First-principles data

Calculations on ordered BaZr0.5Ti0.5O3 [Fm-3m, #225] with DFT (PBEsol) (remark: without LO-TO splitting) yield a highest Γ-point phonon frequency of 779 cm^-1.
Calculations on ZnMgCd4Se5Te [Cm, #8] with r2SCAN meta-GGA (remark: without LO-TO splitting) yield a highest Γ-point phonon frequency of 293 cm^-1.
With r2SCAN meta-GGA, we obtain for CuSrO6I [P312, #149] (+1.5% uniaxial strain along [1-100]) (remark: without LO-TO splitting) a highest Γ-point phonon frequency of 703 cm^-1.
Calculations on Au2Hf3 [I4/mmm, #139] with HSE06 hybrid DFT (remark: without LO-TO splitting) yield a highest Γ-point phonon frequency of 140 cm^-1.
Calculations on B2 TiRu [Pm-3m] with SevenNet-l3i5 (machine-learned potential) (remark: without LO-TO splitting) yield a highest Γ-point phonon frequency of 153 cm^-1.
With rVV10, we obtain for KSnHI2 [P21/m] (on the lattice of KSnFI2) (remark: without LO-TO splitting) a highest Γ-point phonon frequency of 1359 cm^-1.
With DFT (PBEsol), we obtain for ordered Sn0.125Si0.875 [Pmm2, #25] (remark: without LO-TO splitting) a highest Γ-point phonon frequency of 496 cm^-1.
With r2SCAN meta-GGA, we obtain for B2 CoSi (+2.25% shear strain between [001] and [110]) (remark: without LO-TO splitting) a highest Γ-point phonon frequency of 315 cm^-1. Experimentally, unstrained CoSi (B20 cubic, P213) has a highest zone-centre phonon of 423.4 cm⁻¹ (single crystal, 40 K, inelastic neutron scattering).